Computed values

## CsBaBr3 (space group R-3)
HSEsol results
calculated least direct gap: 5.70 eV
density: 3.56 g/cm³
energy above competing phases: 48 meV/atom
experimental value: CsBaBr3 (phase not stated): density = 3.8 g/cm³ (single crystal, Eu-doped)

## YbAs₂O₄Cl (space group P2₁/c, No. 14)
the Hubbard-I limit (on PBEsol, with multiplets scaled to measurement) results
charge-transfer energy from the filled bands to the 4f shell: 3.1 eV
valence of the lanthanide in the Hubbard-I limit: 3